When MnNiH4 [P4/mmm] is calculated with PBEsol (remark: doubtful: a reported test of magnetic order or of stability may not show what is said of it), the electron spin polarization in an energy window around EF is -49.07 % and the largest local magnetic moment (spin contribution) is 2.108 Bohr magnetons.

We ran PBE on NiAl [No. 166] (+1.5% biaxial strain in the (0001) plane) and found that its DOS near EF (about ±0.2 eV) is 0.408 states/eV per atom, its avg. Fermi velocity vF is 6.322 10⁵ m/s, its strain energy is 5.212 meV atom⁻¹ and its mean in-plane stress (negative in compression) is 4.190 GPa.

When ScLuAl2S6 [No. 14] is calculated with PBEsol, the atomic volume is 20 Å³ per atom.

We ran non-SCC DFTB (tight binding) on SiC [P3m1] and found that its total energy per atom referenced to the wurtzite (B4) structure is -9.66 meV atom⁻¹.

When zinc-blende GaBi [F-43m] is calculated with PBE, the a is 6.452 angstrom, the mass per unit volume is 6.891 g/cm3, the mean nearest-neighbour (NN) spacing is 2.794 angstrom, the smallest first-neighbour distance of bismuth is 2.794 angstrom and the longest Bi bond length in the first coordination shell is 2.794 angstrom.

We ran HSE06 on TiPtS2Se2 [No. 10] (remark: doubtful: the step to a band edge, which was taken from another method's bands, may not hold here) and found that its calculated band-gap energy is 0.7 eV.

When BaCaHf2O6 [Fm-3m] is calculated with SevenNet-0 (machine-learned potential), the atomic volume is 14 Å³ per atom.

We ran r2SCAN on Mg2AsBr [No. 160] (remark: without LO-TO splitting) and found that its highest phonon wavenumber at q = 0 (without LO–TO splitting) is 350 cm^-1.

When CdCl2 [No. 166] (-1% biaxial strain in the (0001) plane) is calculated with r²SCAN+D3(BJ)-ATM, the softest optical mode frequency at q = 0 (negative if unstable) is 133.8 cm^-1, the average ε∞ is 3.249, the directionally averaged long-wavelength refractive index is 1.802 and the birefringence n∥ − n⊥ relative to the optic axis is -0.149. When unstrained CdCl2 (R-3m) is measured, the refractive index is 1.85 (at 589 nm, middle principal value).

We ran PBE on ScN [No. 194] (started as P-3m1) and found that its atomic volume is 12 Å³ per atom. When ScN (Fm-3m) is measured, the volume is 11.46 Å³/atom (diffraction).

When ordered PtGe0.5Si0.5 [No. 11] is calculated with revTPSS, the DOS near EF (about ±0.2 eV) is 0.261 states/eV per atom.

We ran r²SCAN+D4 on L10 AuCu [P4/mmm] and found that its calculated band-gap energy is 0.0 eV.

When In4Te2SeS [No. 6] is calculated with LDA (remark: doubtful: it includes the strain energy of another functional's geometry), the formation energy is -0.3 eV/atom.

We ran PBEsol on β-Ga2O3 and found that its static relative permittivity is 12. When it is measured, the static permittivity is 10 (approximate).

When GaAlAsSb [Pmm2] (-1% uniaxial strain along [100]) is calculated with PBE, the a is 4.189 angstrom, the lattice parameter b is 4.243 angstrom, the cell length c is 5.998 angstrom, the mass per unit volume is 4.570 g/cm3, the mean nearest-neighbour (NN) spacing is 2.553 angstrom and the smallest first-neighbour distance of aluminum is 2.512 angstrom.

When Na4AuBiS4 [C2/m] (-3.6% uniaxial strain along [010]) is calculated with PET-MAD-S 1.6 (machine-learned potential), the atomic volume is 24 Å³ per atom.